Calculated properties

| formula | symmetry | case | observed | theory | remark | result |
|---|---|---|---|---|---|---|
| K2TiWO6 | Amm2 | nitrogen substitutional on oxygen (next to 1 W), 1 of 18 replaced | - | GGA-PBEsol | - | a 7.841 angstrom; lattice constant b 5.580 angstrom; c 5.592 angstrom; mean dopant–nearest-neighbour distance 1.790 angstrom; volume change per atom -0.584 % |
| scandium aluminate | R32 | magnesium substitutional on aluminum, 25% Mg-doped | - | GGA-PBEsol | - | a 5.114 angstrom; c 13.68 angstrom; mean dopant–neighbour distance over the 6 closest atoms 2.105 angstrom; volume change per atom 2.682 % |
| MgZn | C2/m | (001) surface, 13.8 Å film | - | GGA-PBE | - | mean distance to the closest neighbouring atom 2.772 angstrom; slab thickness between the outermost nuclei 12.16 angstrom; shortest interatomic distance d_min 2.669 angstrom |
| InAlNSb (11-20) surface | P3m1 | 3.9-Å-thick slab | - | r²SCAN | - | surface energy γ 0.20 J/m2 |
| ordered Si0.5Ge0.5O2 | P1 | - | - | GGA-PBEsol | doubtful | mean atomic volume 18.0 A^3/atom |
| PdNiGe2 (100) surface | Pmn21 | 8.8-Å-thick slab | - | GGA-PBE | - | work function φ 4.59 eV |
| InGaAlP3 (110) surface | C2221 | 15.9-Å-thick slab | - | GGA-PBE | - | electron affinity 4.49 eV |
| In4AlGa3O12 | R3 | - | - | r²SCAN | doubtful: it includes the strain energy of another functional's geometry | enthalpy of mixing ΔH_mix from the R3c end members InAlO3 and InGaO3 3.213 meV atom⁻¹ |
| Ge7C (010) surface | Cm | 7.6-Å-thick slab | - | GGA-PBEsol | - | surface energy γ 0.88 J/m2 |
| NiGe | - | (001) film, about 9 Å thick | - | rev-vdW-DF2 | - | work function φ 4.62 eV |
| GeP | - | sheet | - | HSE06@PBE | - | theoretical energy gap 2.36 eV |
| TaWGe2Si2 | Amm2 | aluminum substitutional on germanium (next to 5 Si, 2 Ta and 3 W), 1 of 12 replaced | - | GGA-PBEsol | - | DOS within ~0.4 eV of E_F 0.280 states/eV per atom |
| Ti3W | Fm-3m | - | - | GGA-PBEsol | - | mean atomic volume 15.9 A^3/atom |
| ordered Sc0.5Al0.5N (11-20) surface | P3m1 | 8.3-Å-thick slab | - | revPBE | doubtful: it includes the strain energy of another functional's geometry | surface energy γ 1.25 J/m2 |
| barium monosilicide (001) surface | Cmcm | 8.2-Å-thick slab | - | GGA-PBEsol | - | work function φ 2.48 eV |
| W4MoS5Se5 | Cm | neutral selenium on the sulfur site (site 4 of 5), 30-site supercell, all Δμ = 0 relative to the elemental phases | - | GGA-PBEsol | doubtful: it includes the strain energy of another functional's geometry | defect formation enthalpy ΔH_f 0.68 eV |
| cadmium selenide | - | (10-10)-oriented slab, roughly 8 Å in thickness, outermost Se sites occupied by Te | - | HSE06 | - | electron affinity 3.83 eV |
| galena (lead sulphide) | - | (110) face, 10.4-Å-thick slab | - | GGA-PBEsol | - | surface energy γ 0.54 J/m2 |
| nickel trialuminide | Cmmm | neutral missing aluminum atom (next to 8 Al and 4 Ni), periodic cell with 48 atoms | - | r²SCAN | - | DOS within ~0.4 eV of E_F 0.381 states/eV per atom |
| GeBiSbTe4 | R3m | isolated sheet, 1L nanosheet | - | MS2 | doubtful | ionization energy 5.06 eV |
| MoWSi4 | Cmmm | (100) surface, 4.5 Å film | - | LDA | - | work function φ 4.50 eV |
| RuCoSi4 | C2/m | - | - | MACE-MPA-0 (machine-learned potential) | without LO-TO splitting | highest optical phonon frequency at Γ 359 cm-1 |
| LiC (010) surface | Immm | 21.7-Å-thick slab | - | GGA-PBEsol | - | surface energy γ 0.93 J/m2 |
| BiSbSeTe2 | - | neutral missing antimony atom in a sheet, periodic cell with 35 atoms | - | HSE06 | - | theoretical largest energy gap near the Fermi level 1.126 eV; theoretical HOMO-LUMO gap 0.189 eV; total spin magnetic moment of the cell 1 Bohr magnetons; largest atomic spin magnetic moment 0.171 Bohr magnetons |
| MgZn5GaAl3O12 | Cm | - | - | MACE-MPA-0 (machine-learned potential) | - | mean atomic volume 11.1 A^3/atom |
| WMoSe2Te2 | P-6m2 | neutral molybdenum interstitial, periodic cell with 24 atoms | - | rev-vdW-DF2 | doubtful: the cells may differ in a second way, such as a distortion that only some of them made, so their differences needn't come from the stated change | maximum host-atom displacement Δr_max 1.275 angstrom |
| ScIn2AlN4 | - | (010) film, about 8 Å thick (on the ordered crystal's own axes) | - | r2SCAN+SOC | - | ionization energy 5.01 eV |
| NbVO5 (010) surface | Cm | 5.6-Å-thick slab | - | RPBE | - | ionization energy 6.94 eV |
| L21 Co2MnSi | - | - | - | PW91 | doubtful: the average over energy may be far from the value at the Fermi level itself, and can even change the other way | DOS spin polarization near E_F 51.06 % |
| CaSeO4 | I41/a | H substituting for O, 1 in 16 | - | r2SCAN+D3(BJ) | - | total spin magnetic moment of the cell 1 Bohr magnetons; largest atomic spin magnetic moment 0.428 Bohr magnetons |
| manganese(II) selenide | Fm-3m | - | MnSe (P63mc): volume = 24.70 Å³/atom (diffraction) | MACE-MPA-0 (machine-learned potential) | - | mean atomic volume 20.1 A^3/atom |
| Ga6P5As | P3m1 | neutral arsenic interstitial, periodic cell with 36 atoms | - | GGA-PBE | - | maximum host-atom displacement Δr_max 1.226 angstrom |